Calculated properties

chalcopyrite LiGaSe2 / r2SCAN+rVV10 / mean atomic volume: 23.0 Å3/atom [expt.: LiGaSe2 (Pna21): volume = 22.98 Å³/atom (diffraction)]
ScHf2N (P3m1) / a learned potential, on a structure that the potential relaxed and DFT didn't / volume after relaxation with a machine-learning interatomic potential instead of DFT: 16.95 Å3/atom / formation energy from a machine-learning potential on its own relaxed structure without DFT relaxation: -1.040 eV per atom / MLP-predicted formation energy with respect to competing phases for a structure relaxed by the MLP only, without DFT: 34 meV per atom
LuNiO3 (P21/c) / r2SCAN+U / volumetric mass density: 9.10 g/cc / decomposition energy (negative if stable): -5 meV per atom
CaIr2O4 (Fd-3m) / r²SCAN / heat of formation: -1.36 eV per atom
SrB5C2N2H3 (Cmc21) / r²SCAN / elastic shear modulus: 69 GPa / elastic modulus: 172 GPa
CaTh(AsO4)(PO4) (I-4m2) / r²SCAN / elastic shear modulus: 45 GPa / elastic modulus: 121 GPa
LaMg2PN4 (P3121) / an estimate of Ce³⁺'s light (r2SCAN+U ΔSCF and a learned potential's force constants) / Ce(III) luminescence Stokes shift (est.): 0.19 eV / estimated spectral width of each of the two luminescence bands of trivalent cerium at 300 K: 184 meV
Mn2FeN3 (0001) (P63/mmc) / r²SCAN / WF: 4.15 eV
CdIn35Bi35O (Pm) / r2SCAN+rVV10 / volumetric mass density: 8.72 g/cc / decomposition energy (negative if stable): 39 meV per atom / energy of cohesion: 2.63 eV per atom / D(EF): 0.23 per eV per atom
BeS (P21) / r²SCAN / volumetric mass density: 2.23 g/cc / energy of cohesion: 4.51 eV per atom [expt.: BeS (F-43m): cohesive energy = 824 kJ/mol (heats of formation); BeS (cubic, F-43m): density = 2.37 g/cm³ (theoretical density)]
Cs2Cu2HgSeS2 (Cmcm) / r2SCAN+rVV10 / heat of formation: -0.67 eV per atom
Ni4Zn2AlGe (112) (Pmmm), NSP calculation / r²SCAN / WF: 4.84 eV
LiAlCr3VO8 (R3m) / r2SCAN+U / mean atomic volume: 9.9 Å3/atom
CeThO4 (P-3m1) / r²SCAN / computed min. direct gap: 1.44 eV
TmNb3MoS8 (0001) (P63/mmc) / r²SCAN (remark: may be polar) / surface energy σ: 1.10 J m⁻²
alpha-Mg2V2O7 (P21/c) / HSE06 / computed min. direct gap: 4.91 eV / volumetric mass density: 3.38 g/cc / decomposition energy (negative if stable): 11 meV per atom [expt.: Mg2V2O7 (triclinic, P-1): density = 3.1 g/cm³]